First-principles data

compound  space group  system  method  remark  result  experiment
CsGdZnTe3  No. 63  -  r2SCAN  -  spin moment at the Gd site 7.03 μB  -
CsCl-type CsBr  No. 221  -  rev-vdW-DF2  without LO-TO splitting  highest-frequency Γ mode without LO–TO splitting 74 cm^-1  highest zone-centre phonon = 76.39 cm⁻¹ (measured phonon dispersion)
calcite-type FeBO3  -  cell and ions relaxed in r2SCAN+U  LC-ωPBE  -  calculated minimum direct band gap 9.10 eV  -
Ag8GeS6  No. 33  -  r²SCAN+rVV10  -  average volume per atom 19.6 Å³/atom  volume = 19.99 Å³/atom (diffraction)
α-Sm  No. 166  -  rVV10  4f moments left out  spin moment at the Sm site 0.00 μB  ordered moment = 0.1 μB (rhombohedral, for Sm)
daubréelite (FeCr2S4)  -  -  BEEF-vdW  -  magnetic moment per atom 0.29 μ_B/atom  saturation moment per atom = 0.227 μB (spinel)
IrSb3  No. 204  -  HSE06  -  average volume per atom 24.9 Å³/atom  volume = 24.76 Å³/atom (diffraction)
RbC8  No. 70  -  HSEsol  -  average volume per atom 12.9 Å³/atom  -
CsVO3  No. 57  -  r²SCAN+D3  -  calculated minimum direct band gap 3.51 eV  -
V2AlC MAX phase  -  -  MS2  -  bulk modulus 185 GPa  bulk modulus = 201 GPa (MAX phase)
TiN  -  -  vdW-DF3-opt2  without LO-TO splitting  highest-frequency Γ mode without LO–TO splitting 530 cm^-1  -
millerite (NiS)  R3m  -  revPBE  -  magnetic moment per atom 0.00 μ_B/atom  -